Calculated properties

With PBEsol+SOC, we obtain for the (11-20) FeRuSrO6 surface in P312 (5.0 Å film) a magnetic moment of 0.44 μB/atom.

With r²SCAN, we obtain for substitutional P on the N site in RhTi2N in R-3m (1 in 7) a lattice constant a of 2.994 Å, a lattice constant c of 19.71 Å, a mean distance from the doped site to its 6 nearest neighbours of 2.291 Å and a change in volume per atom of 3.666 %.

Calculations on half-Heusler BiCoZr with MACE-MPA-0 (machine-learned potential) yield a longitudinal speed of sound in a polycrystal of 4.903 km/s, a transverse speed of sound in a polycrystal of 2.591 km/s and an elastic Debye temperature of 317.9 K. Experimentally, it has a longitudinal speed of sound of 4.613 km/s (polycrystal, 295 K, ultrasonic speeds of sound), a transverse speed of sound of 2.558 km/s (polycrystal, 295 K, ultrasonic speeds of sound) and a Debye temperature of 314 K (polycrystal, 295 K, from elastic constants, ultrasonic speeds of sound).

With r²SCAN, we obtain for the (1 1 0) Mo3GeSi5 surface in Imm2 (12.2 Å film) a density of states within about 0.2 eV of the Fermi level of 0.269 states/eV per atom.

Calculations on the (1 1 0) MoW2Ta surface in Fm-3m (6.7 Å film) with AM05 yield a density of states within about 0.2 eV of the Fermi level of 1.057 states/eV per atom.

Calculations on the (10-10) 2H delafossite AlCuO2 surface (7.4 Å film) with r2SCAN+D3(BJ) yield a calculated band gap of 1.68 eV.

Calculations on the (1 0 0) NiZr4S8 surface in C2/m (8.4 Å film) with PBEsol yield a surface energy of 1.47 J/m2.

Calculations on substitutional Ga on the P site in chalcopyrite-type CuPN2 (1 in 8) with r²SCAN yield a lattice constant a of 4.475 Å, a lattice constant c of 7.827 Å, a mean distance from the doped site to its 4 nearest neighbours of 1.890 Å and a change in volume per atom of 2.407 %.

Calculations on a slab model of the (10-10) surface of SnHgCa (about 8 Å thick) with HSE06 yield a density of states within about 0.2 eV of the Fermi level of 0.502 states/eV per atom.

With LDA, we obtain for a neutral Y vacancy (5-fold site) in Y8NSe3S3 in R-3m (30-atom cell) a density of states within about 0.4 eV of the Fermi level of 0.433 states/eV per atom.

With HSE03, we obtain for the (0001) surface of TaCo3 in P63/mmc (4.1 Å film) a magnetic moment of 0.72 μB/atom.

Calculations on the (11-20) Ga3InBP5 surface in R3m (3.8 Å film) with rev-vdW-DF2 yield a calculated band gap of 1.60 eV.

With PBEsol+DMFT, we obtain for substitutional Bi on the Ni site in rhombohedral NiLaO3 (1 in 8) a largest lasting moment of a d shell in the paramagnet of 0.827 μB and a largest instantaneous moment of a d shell of 1.459 μB.

With BEEF-vdW, we obtain for the (1 1 0) AlCuNiIr surface in F-43m (6.2 Å film) (remark: doubtful: it includes the strain energy of another functional's geometry) a surface energy of 1.91 J/m2.

With PBEsol, we obtain for In2O3 in P63/mmc a volume of 13.4 Å³/atom. Experimentally, In2O3 (R-3c) has a volume of 12.61 Å³/atom (diffraction).

Calculations on a neutral Br vacancy (5-fold site) in Na2HgBr4 in Cmmm (28-atom cell, from the pure elements) with r²SCAN yield a formation energy of 2.78 eV.